Simulation summary

PtCuF$_4$ in Immm by DFT-HSE06 (remark: doubtful: the k-mesh, or the interpolation on it, may be too coarse) -> total magnetic moment per atom 0.11 μB/atom
CaCdCu4O6 in Pmm2, +0.5% biaxial strain in the (001) plane by DFT-r2SCAN -> density of states within about 0.4 eV of the Fermi energy 0.288 states/eV per atom, ΔE vs. the undeformed cell 0.283 meV/atom, mean in-plane normal stress in the tension-positive convention 0.887 GPa
Sr2ScRuO6 in Fm-3m by DFT-r2SCAN (remark: not the ground state) -> maximum spin magnetic moment on a single atom 2.039 Bohr magnetons [lab value: Sr2ScRuO6 (P21/c): ordered moment = 1.97 μB (for Ru, 3 K, neutron powder diffraction)]
Cu$_7$Pb in Fm-3m by DFT-HSE06 -> B$_0$ 106 GPa
Cu$_2$Ge in Fm-3m by rSCAN -> volume 14.9 Å^3/atom
Ge$_4$RuP$_4$ in P1 by WC -> hole effective mass m$_h$* harmonically averaged over directions 1.106 m0
Mn$_2$P in P6$_3$/mmc by DFT-r2SCAN -> density of states within about 0.2 eV of the Fermi energy 0.638 states/eV per atom, Voigt–Reuss–Hill shear modulus 107.5 GPa, VRH-averaged elastic modulus E 278.3 GPa, elastic constant C$_{11}$ 321.0 GPa, elastic constant C$_{12}$ 121.1 GPa, elastic constant C$_{13}$ 187.9 GPa
Ta$_3$Ir$_3$Cu$_4$ in P3m1 by DFT-PBEsol -> density of states within about 0.2 eV of the Fermi energy 0.896 states/eV per atom
stannite Cu2HgSiTe4 in I-42m by TASK -> computed direct band gap 0.639 eV
Rh4CuZnGa2 in P4/mmm, P4/mmm order with 33% unlike pairs by DFT-r2SCAN -> lattice parameter a 4.220 Å, cell length c 5.965 Å, density 10.63 g/cm^3, average nearest-neighbor distance 2.577 Å
Ruddlesden-Popper Ca$_3$Ti$_2$O$_7$, +1.5% biaxial strain in the (001) plane by DFT-HSE06 -> computed direct band gap 3.956 eV [lab value: unstrained Ca3Ti2O7 (Cmc21): band gap = 3.94 eV (single crystal, 300 K, optical absorption)]
β-Mg$_2$V$_2$O$_7$, +0.5% uniaxial strain along [010] by DFT-HSE06 (remark: doubtful) -> electron effective mass 4.05 m0
RbHg$_2$ScTe$_4$ in I222 by DFT-PBEsol -> B$_0$ 14 GPa
V5RuSi2 in P-4m2 by DFT (LDA) (remark: doubtful: it includes the strain energy of another functional's geometry) -> E$_f$ -0.62 eV atom⁻¹
NiAsO$_2$ in P1, no spin by DFT-r2SCAN -> volume 12.6 Å^3/atom
Mg$_2$Sn$_2$PAs$_3$ in Cc by DFT-r2SCAN -> volume 27.0 Å^3/atom